Sc2PtPd (space group No. 225) was studied in HSE06, where its average volume per atom equals 17.8 A^3/atom.

Within HSEsol, YAl2N3 (space group Imm2) is found to have an average volume per atom of 12.3 A^3/atom.

MoAs (space group P-6m2) was studied in PBEsol, where its average volume per atom equals 15.8 A^3/atom.

Within PET-MAD-S 1.6 (machine-learned potential), Sc2GeSe4 (space group C2/m) is found to have an average volume per atom of 24.5 A^3/atom.

Within SevenNet-0 (machine-learned potential), InAlB2N4 (space group No. 6) is found to have an average volume per atom of 9.2 A^3/atom.

ReO3-type CaZrF6 was studied in HSE06, where its average volume per atom equals 19.5 A^3/atom.

Within HSE06, CsRbSe (space group No. 131) is found to have an average volume per atom of 47.3 A^3/atom.

Within r2SCAN, CsKCd2SPo2 (space group No. 8) ((001) biaxial strain, ε = +2.4%) is found to have an average volume per atom of 38.4 A^3/atom.

Y2PdSn (space group No. 38) was studied in vdW-DF, where its average volume per atom equals 26.3 A^3/atom.

Within PBEsol, PbCd2S3 (space group Imm2) (+3% uniaxial strain along [001]) is found to have an average volume per atom of 27.7 A^3/atom.

HfOsIrAl (space group F-43m) was studied in PET-OMAD-S+D3(BJ) (machine-learned potential), where its average volume per atom equals 14.8 A^3/atom.

Within BEEF-vdW, SrCO3 (space group R3m) (-1.5% uniaxial strain along [0001]) is found to have an average volume per atom of 13.6 A^3/atom. Experiment gives unstrained SrCO3 (Pnma) a volume of 12.84 Å³/atom (diffraction).

Within HSE03+SOC, HfTiCSb (space group P-6m2) is found to have an average volume per atom of 16.0 A^3/atom.

PbCd5S6 (space group No. 146) was studied in SevenNet-0 (machine-learned potential), where its average volume per atom equals 27.6 A^3/atom.

TiIrAl3 (space group No. 156) was studied in PET-MAD-S 1.6 (machine-learned potential), where its average volume per atom equals 17.1 A^3/atom.

cubic Laves phase LaNi2 was studied in rVV10, where its average volume per atom equals 17.2 A^3/atom. Experimentally, it has a volume of 16.29 Å³/atom (diffraction).